Calculated properties

Formula & Space group & Theory & V/N [Å³ per atom] & measured \\
\hline
orthorhombic HgSrNaKSbAs & Pmc2$_{1}$ & r2SCAN+rVV10 & 28.6 & - \\
tetragonal InPt$_{2}$Hf$_{2}$Sb & I-42d & r2SCAN+rVV10 & 21.1 & - \\
rhombohedral Bi$_{6}$PoO$_{12}$ & R-3 & r2SCAN & 16.1 & - \\
trigonal V$_{4}$Ta$_{2}$O$_{9}$ & P-3c1 & r2SCAN & 11.0 & - \\
monoclinic SrAl$_{2}$O$_{4}$ (strontium aluminate) & C2 & r2SCAN+rVV10 & 13.6 & SrAl2O4 (P21): volume = 13.71 Å³/atom (diffraction) \\
monoclinic HfGeTe$_{4}$ & P2$_{1}$/m & rev-vdW-DF2 & 32.8 & HfGeTe4 (Cmc21): volume = 29.03 Å³/atom (290 K, diffraction) \\
orthorhombic PtCuLa$_{4}$Ba$_{2}$O$_{10}$ & Cmmm & r2SCAN+U & 15.5 & - \\
orthorhombic LiNiO$_{2}$ (lithium nickel oxide) & Pmmn & r2SCAN+U & 8.3 & - \\
hexagonal Ni$_{3}$Hf$_{7}$ & P6$_{3}$mc & r2SCAN & 18.9 & - \\
orthorhombic Sc$_{5}$As$_{4}$Te & Immm & r2SCAN & 21.5 & - \\
rhombohedral Sc$_{4}$Y$_{3}$CaTe$_{8}$ & R-3m & r2SCAN & 27.6 & - \\
CuW2O6 & R32 & r2SCAN & 11.5 & - \\
triclinic Nb$_{10}$Ta$_{5}$Ba$_{2}$O$_{32}$ & P1 & r2SCAN & 12.8 & - \\
tetragonal Co$_{4}$FeMn$_{3}$ & P4/mmm & r2SCAN & 11.5 & - \\
orthorhombic Ir$_{2}$PtCaO$_{6}$ & Cmmm & r2SCAN & 11.8 & - \\
tetragonal Zn$_{4}$SbPI$_{2}$ & I-42m & r2SCAN+rVV10 & 27.6 & - \\
monoclinic La$_{16}$As$_{2}$O$_{16}$Te$_{3}$Se$_{2}$ & C2/m & r2SCAN+rVV10 & 21.9 & - \\
monoclinic CH$_{3}$BO$_{2}$N$_{2}$ & P2$_{1}$ & HSE06+D3 & 8.2 & - \\
orthorhombic TlBF$_{4}$ (thallium tetrafluoroborate) & Pnma & r2SCAN+rVV10 & 14.7 & volume = 16.17 Å³/atom (diffraction) \\
tetragonal Ni$_{12}$MnTi$_{3}$H$_{4}$ & P4/mmm & r2SCAN & 9.5 & - \\
cubic In$_{4}$SbTe$_{3}$ & Pm-3m & r2SCAN+rVV10 & 29.2 & - \\
rhombohedral YCa$_{2}$Sr$_{6}$O$_{9}$ & R-3 & r2SCAN+rVV10 & 15.7 & - \\
pyrochlore calcium pyrotantalate & - & HSE06 & 12.9 & volume = 12.67 Å³/atom (diffraction) \\
cubic Mo$_{4}$Na$_{3}$O$_{12}$ & Im-3 & r2SCAN & 11.8 & - \\
MgHf2ZrN4 & I4/mmm & r2SCAN & 11.4 & - \\
tetragonal Ni$_{2}$LiP$_{2}$ & I4/mmm & PBEsol & 12.6 & volume = 13.04 Å³/atom (diffraction) \\
orthorhombic ZnYCsS$_{3}$ & Cmcm & r2SCAN+rVV10 & 26.7 & - \\
δ-lanthanum metaborate & - & r2SCAN & 9.1 & LaB3O6 (C2/c): volume = 10.53 Å³/atom (diffraction) \\
trigonal Zr$_{4}$C$_{3}$Br$_{2}$ & P-3m1 & r2SCAN & 17.3 & - \\
rhombohedral Hf$_{3}$ScN$_{4}$ & R-3m & r2SCAN & 11.5 & - \\
cubic BiCuBa$_{2}$ & Fm-3m & r2SCAN+rVV10 & 35.3 & - \\
monoclinic HBO$_{2}$ (metaboric acid) & P2$_{1}$ & r2SCAN & 7.0 & HBO2 (P21/c): volume = 8.88 Å³/atom (diffraction) \\